- zinc blende InAs [F-43m, no. 216], -3% (001) biaxial strain: PBE (remark: doubtful: it includes the strain energy of another functional's geometry) ΔE vs. the undeformed cell 25.20 meV atom⁻¹
- V2WCN2 [Amm2, no. 38], +4.5% (001) biaxial strain: PET-OMat-S (machine-learned potential) ΔE vs. the undeformed cell 84.56 meV atom⁻¹, half-trace of the in-plane stress tensor (compression negative) 30.34 GPa
- Mn2CoAgSb2 [R3m, no. 160]: PBE volume per atom 19.1 Å^3/atom
- CdHgZnS3 [Imm2, no. 44]: SevenNet-l3i5 (machine-learned potential) (remark: without LO-TO splitting) highest Γ-point phonon frequency 281 cm-1
- alpha-quartz SiO2 [P3221], at 5 GPa: r2SCAN (remark: doubtful: it includes the strain energy of another functional's geometry) enthalpy relative to the P6222 phase -51.06 meV atom⁻¹
- MnCo2Pd [Pmm2, no. 25], constrained to the MnCo2Ni lattice: LDA DOS within ~0.2 eV of E_F 1.623 states/eV per atom, average Fermi velocity 1.834 10⁵ m/s, spin polarization ratio near the Fermi energy 14.35 %, largest atomic spin magnetic moment 1.469 μB
- Ti2Sn2S5Se3 [Pm], on the lattice of Zr2Sn2S5Se3: r2SCAN+D3(BJ) DOS within ~0.4 eV of E_F 0.213 states/eV per atom
- ordered Mg0.5Hg0.5Se0.5Te0.5 [R3m, no. 160]: MACE-MPA-0 (machine-learned potential) arithmetic mean of the Voigt and Reuss shear moduli 13.74 GPa, Hill Young's modulus E_H 36.71 GPa, C11 61.62 GPa, C12 28.22 GPa, C13 23.05 GPa, C33 62.94 GPa
- Co2Ge [Pnma, no. 62], ε_[100] = -2.25%, uniaxial: LDA DOS within ~0.4 eV of E_F 1.058 states/eV per atom, spin polarization ratio near the Fermi energy -40.30 %, largest atomic spin magnetic moment 0.878 μB
- brucite-type H2CoO2, -0.8% (0001) biaxial strain: optB88-vdW calculated energy gap 0.00 eV
- HfTi5N6 [C2/m]: MACE-MPA-0 (machine-learned potential) volume per atom 10.0 Å^3/atom
- ordered SnTe0.5Se0.5 [Pmc2_1, no. 26]: PBE+rVV10L volume per atom 29.7 Å^3/atom
- InAl2As3 [P3m1, no. 156]: PBE calculated energy gap 0.84 eV
- suredaite (PbSnS3): PBE formation energy per atom -0.44 eV atom⁻¹
- K2MnC2O6 [Fdd2]: PBE+U volume per atom 16.4 Å^3/atom
- RuIr3Ni2Si3 [P3m1, no. 156], ε_[0001] = -3%, uniaxial: LDA+SOC DOS within ~0.2 eV of E_F 0.683 states/eV per atom
- ordered Hf0.25Zr0.75O2 [Pmmm, no. 47]: SevenNet-l3i5 (machine-learned potential) formation energy per atom -3.32 eV atom⁻¹
- Hf3SnS8 [P-3m1, no. 164], +1% (0001) biaxial strain: PBE0@PBE calculated energy gap 2.45 eV
- FeB-type HfSi: PBE (remark: doubtful: it includes the strain energy of another functional's geometry) formation energy per atom -0.84 eV atom⁻¹; vs lab value: formation enthalpy = -34 kcal/mol (298 K, listed as formation energy)
- Ba2FeTaO6 [P4/mmm, no. 123], spin-paired calculation: PBE (remark: doubtful) DOS within ~0.4 eV of E_F 0.553 states/eV per atom
- CrB-type ZrSi: PBEsol speed of sound (longitudinal, polycrystalline) 7.009 km/s, shear sound speed (polycrystalline) 4.120 km/s, Debye temperature from elastic constants 526.0 K
- Ta5N6 [P6_3/mcm, no. 193]: PW91 (remark: doubtful: it includes the strain energy of another functional's geometry) formation energy per atom -1.15 eV atom⁻¹
- BiVO4 [P4/nbm, no. 125], ε_[100] = +1.6%, uniaxial: MACE-MPA-0 (machine-learned potential) volume per atom 13.1 Å^3/atom; vs lab value: unstrained BiVO4 (Pbcn): volume = 13.46 Å³/atom (diffraction)
- YTaCu2Si4 [P4mm, no. 99], +1.6% (110) biaxial strain: PBEsol unit cell dimension a 3.651 angstrom, c lattice constant 9.523 angstrom, theoretical density 6.663 g cm⁻³, mean NN distance 2.515 angstrom, shortest bond length from Cu to its first coordination sphere 2.359 angstrom, longest Cu bond length in the first coordination shell 2.613 angstrom